r2SCAN+D4 gives wurtzite BN (shear strain of +3.38% between the [1-100] and [11-20] directions) a lowest optical phonon frequency at Γ (imaginary shown as negative) of 486.3 cm-1, a direction-averaged optical dielectric constant of 4.460 and a mean long-wavelength refractive index of 2.112. When unstrained BN (4-coordinated) is measured, the refractive index is 2.117 (at 589 nm). When unstrained BN (phase not stated) is measured, the electronic permittivity is 4.5.
MACE-MPA-0 (machine-learned potential) gives rhombohedral Sn2AsTe in R-3m, rhombohedral a lowest optical phonon frequency at Γ (imaginary shown as negative) of 35.93 cm-1.
MACE-MPA-0 (machine-learned potential) gives triclinic Zn2SnSiAs2P2 in P1, triclinic an incompressibility of 71 GPa.
r²SCAN predicts that trigonal Cd3HgS4 in P3m1, trigonal has a theoretical bandgap of 1.0 eV.
PBEsol gives half-Heusler NbIrGe a mean atomic volume of 18 Å3/atom. Experiment gives NbIrGe (Pnma) a volume of 15.52 Å³/atom (diffraction).
HSE06 gives Au2HPS4 in P1 (+2% biaxial strain in the (001) plane) a theoretical Eg (direct) of 3.257 eV.
rigid-ion Morse (force field) predicts that orthorhombic SrMg2Zr2O7 in Imm2, orthorhombic (remark: doubtful) has a mean atomic volume of 13 Å3/atom.
B3PW91 predicts that monoclinic Y2Ga2AlBAs6 in C2, monoclinic (remark: doubtful: it includes the strain energy of another functional's geometry) has a mixing enthalpy with respect to C2221 YGaAlAs3 and C2221 YGaBAs3 of -5.723 meV atom⁻¹.
HSE06 gives trigonal YTlSnI6 in P312, trigonal an electron effective mass of 0.84 m_e.
PBEsol gives orthorhombic Zr3CN2 in Immm, orthorhombic a heat of formation of -1.6 eV per atom.
r²SCAN gives orthorhombic BaMg2SeS2 in Immm, orthorhombic (uniaxial strain ε = -1.5% along [001]) a lowest optical phonon frequency at Γ (imaginary shown as negative) of 53.84 cm-1, a direction-averaged optical dielectric constant of 4.833 and a mean long-wavelength refractive index of 2.198.
PBEsol predicts that NaMgAsO4 in I-4 (remark: without LO-TO splitting) has a highest optical phonon frequency at Γ of 827 cm-1.
r2SCAN+rVV10 predicts that monoclinic HfSnPt2Se8 in P2/m, monoclinic (uniaxially strained by +2.4% along [100], zero transverse strain) has a theoretical bandgap of 0.4 eV.
r²SCAN predicts that monoclinic Ba2LaBiO6 in C2/m, monoclinic (uniaxially strained by -4.5% along [010], zero transverse strain) has a lowest optical phonon frequency at Γ (imaginary shown as negative) of 36.66 cm-1.
PET-OMat-S (machine-learned potential) gives tetragonal NbZn2Ga in P4/mmm, tetragonal (uniaxial strain ε = -2.25% along [100]) a strain energy per atom of 4.308 meV atom⁻¹ and a uniaxial stress σ (positive in tension) of -3.820 GPa.
HSE06 gives MgWSe4 in P2/c a mean atomic volume of 24 Å3/atom.